DFT results

With r2SCAN+rVV10, we obtain for intermetallic LaRuPb (P4/nmm) a V/N of 26 Å^3/atom.
Calculations on LaAgO3 (lanthanum silver oxide) (Pm-3m) with RPA@r2SCAN yield an enthalpy of formation of -1.6 eV per atom.
With HSE03, we obtain for cinnabar mercury telluride (uniaxial strain ∥ [0001]: -3.6%) a threshold energy for strong absorption (10 per micrometer) of 2.106 eV, a R(589 nm) of 45.12 %, an index of refraction n for 589 nm light of 5.048, an extinction coefficient k at 589 nm of 0.457, an index of refraction n for 193 nm light of 1.108 and an extinction coefficient k at 193 nm of 1.639. Measurements on unstrained HgTe (F-43m) find a refractive index of 3.7.
Calculations on Magnéli phase V8O15 (uniaxial strain ∥ [010]: +0.75%) with r2SCAN meta-GGA yield a V/N of 10 Å^3/atom. In experiments on unstrained V8O15 (P-1), the volume is 9.90 Å³/atom (diffraction).
With r2SCAN meta-GGA, we obtain for InAl6P2As5 (Imm2) (lattice fixed to that of GaAl6P2As5) a computed band gap of 1.6 eV.
With r2SCAN+D3(BJ), we obtain for OF2 (Pnma) an enthalpy of formation of 0.0 eV per atom.
With MN15-L, we obtain for NaMgYI6 (sodium magnesium yttrium iodide) (P312) (remark: doubtful) an orientationally averaged effective hole mass (harmonic average) of 1.000 m_e.
Calculations on C5H5FBrN (P21/m) (at 3 GPa) with r2SCAN+D3(BJ) yield a computed minimum direct energy gap of 2.606 eV.
Calculations on intermetallic ZrOsCoGa (F-43m) with optPBE-vdW yield an enthalpy of formation of -0.4 eV per atom.
Calculations on intermetallic Mg4Pt2PdAg (R-3m) with EAM (force field) yield a V/N of 18 Å^3/atom.
With HSE06 hybrid DFT, we obtain for Ag2SiTe3 (Imm2) (remark: without LO-TO splitting) a maximum zone-center phonon frequency (no LO-TO splitting) of 382 cm-1.
Calculations on Cd5ZnS3Se3 (P3m1) (-2.25% isotropic strain within the (10-10) plane) with DFT (PBEsol) yield a computed band gap of 0.6 eV.
With DFT (PBEsol), we obtain for thortveitite-type manganese pyrovanadate (-2.4% isotropic strain within the (001) plane) (remark: doubtful: it relaxed to a cell whose proportions differ from the given one's by over 8%; without LO-TO splitting) a maximum zone-center phonon frequency (no LO-TO splitting) of 753 cm-1.
With HSE12s, we obtain for SnPtS2Se2 (Pm) (on the lattice of TiPtS2Se2) a computed band gap of 1.1 eV.
Calculations on CdZn2HgSe4 (cadmium zinc mercury selenide) (I-4) with PET-MAD-S 1.6 (machine-learned potential) yield a V/N of 26 Å^3/atom.
Calculations on cadmium silicon phosphide chalcopyrite (+1.5% isotropic strain within the (001) plane) with OFR2 yield an electron effective mass m* of 0.36 m_e.
Calculations on delta-WN (P-6m2) (+4.5% uniaxial strain along [0001]) with optB88-vdW yield a V/N of 11 Å^3/atom. Experimentally, unstrained WN (P-6m2) has a volume of 10.23 Å³/atom (diffraction).
With DFT-LDA, we obtain for Ti3STe5 (P3m1) an electronic DOS in a window of about ±0.2 eV centered on the Fermi energy of 0.465 states/eV per atom.
With PET-MAD-S 1.6 (machine-learned potential), we obtain for Cd3ZnS3Se (P4/mmm) a frequency of the lowest Γ-point optical mode (negative values denote imaginary frequencies) of -120.5 cm-1.
With LAK, we obtain for Ni4BGe (P4/mmm) an electronic DOS in a window of about ±0.2 eV centered on the Fermi energy of 0.371 states/eV per atom.
With r2SCAN+D3(BJ), we obtain for WMoSSe3 (Pm) (uniaxial strain ∥ [010]: -0.8%) a lattice parameter along the a axis of 5.667 Å, a lattice parameter b of 3.241 Å, a c-axis length of 12.92 Å, a theoretical density of 7.680 g/cm3, a mean nearest-neighbor separation of 2.463 Å and a minimum first-shell distance around Mo of 2.406 Å.
With DD-r2SCANH, we obtain for B2AsP (P-4m2) a computed band gap of 1.5 eV.
With HSE06+D3, we obtain for C14H20CuF12N2O2 (P2/c) (P = 1.5 GPa) a net spin moment of 0.0 Bohr magnetons per atom.
With DFT-LDA, we obtain for intermetallic NbWCo9Cu (R3m) a net spin moment of 0.7 Bohr magnetons per atom.
With HSE06 hybrid DFT, we obtain for K3MnCl5 (potassium manganese chloride) (I4/mcm) an elastic stiffness constant C44 of 8.88 GPa, a largest on-site spin moment of 4.457 μ_B, a Hill-averaged Poisson ratio of 0.280, a vL (polycrystal) of 3.241 km/s, a shear sound speed (polycrystalline) of 1.793 km/s and an elastic Debye temperature θD of 192.3 K.
With DFT (PBEsol), we obtain for ZnN (zinc nitride) (F-43m) (lattice fixed to that of CoN) an electronic DOS in a window of about ±0.2 eV centered on the Fermi energy of 0.595 states/eV per atom and an average band velocity magnitude at EF of 5.556 10⁵ m/s.
With GAM, we obtain for intermetallic MgHf2Ni4Al (P312) (remark: doubtful: it includes the strain energy of another functional's geometry) an energy relative to the ordered P-3m1 structure of 0.084 meV atom⁻¹.
Calculations on intermetallic NbAuGa (P6_3/mmc) with PET-MAD-S 1.6 (machine-learned potential) yield an elastic stiffness constant C44 of 70.70 GPa, a Hill-averaged Poisson ratio of 0.330, a vL (polycrystal) of 4.700 km/s, a shear sound speed (polycrystalline) of 2.368 km/s and an elastic Debye temperature θD of 309.2 K.
Calculations on Sc2YAlO6 (scandium yttrium aluminum oxide) (R-3) with DFT (PBEsol) yield an electron effective mass m* of 1.74 m_e.
Calculations on lapieite (CuNiSbS3) (+0.5% isotropic strain within the (001) plane) with DFT (PBEsol) yield an elastic strain energy of 0.174 meV atom⁻¹ and an average in-plane stress (σxx + σyy)/2 (tensile > 0) of 0.432 GPa.
With SCAN+rVV10, we obtain for GeSiO3 (P2/c) (remark: doubtful: the cell isn't fully relaxed) an orientationally averaged effective hole mass (harmonic average) of 3.744 m_e.
With mBEEF, we obtain for V4FeTe4 (I4/m) a largest on-site spin moment of 2.167 μ_B.